First-principles data

GeAsSe (Pnna) | r2SCAN meta-GGA | ion-clamped dielectric constant (r²SCAN): 8.71
hexagonal SnTaTiC (#186) | r2SCAN meta-GGA | density: 9.87 g/cm³ | formation energy with respect to competing phases: 50 meV atom⁻¹ | atomization energy per atom: 6.49 eV atom⁻¹ | electronic DOS g(EF): 0.53 per eV per atom
cubic Cu4TmLi (#216), (1 0 0) facet | r2SCAN meta-GGA | non-dissociative H2O adsorption energy with the r2SCAN functional: -1.03 eV
orthorhombic SnAu2O3 (#19) | r2SCAN, averaged at 300 K, over all directions | direction-averaged hole mass: 0.93 m_e
monoclinic InTe2Se (#14) | r2SCAN+rVV10 | density: 5.93 g/cm³ | formation energy with respect to competing phases: 77 meV atom⁻¹ | atomization energy per atom: 2.88 eV atom⁻¹
HfTa5C6 (C2/m) | r2SCAN meta-GGA | V/N: 11.3 Å3/atom
hexagonal ZnPdPr (#189), compare: structure | RPBE (remark: 4f levels left out) | DFT-RPBE band gap energy Eg: 0.00 eV
Ag6Au3Cd2 (P-1), (-112) surface | r2SCAN meta-GGA | E_vac − EF: 4.56 eV
defect chalcopyrite Ga2CdSe4 (#82) | G0W0 with spin-orbit coupling | calculated energy gap: 2.63 eV [experimental value: band gap 2.43 eV]
cubic AgRu16Si15 (#225), (1 1 0) facet | r2SCAN meta-GGA | specific surface energy: 1.78 J m⁻²
monoclinic Cd3Ag8CaSi4Te8Se8 (#5) | r2SCAN+rVV10 | E_f: -0.36 eV atom⁻¹
LiCoGa5 (P4/mmm) | r2SCAN meta-GGA | E_f: -0.20 eV atom⁻¹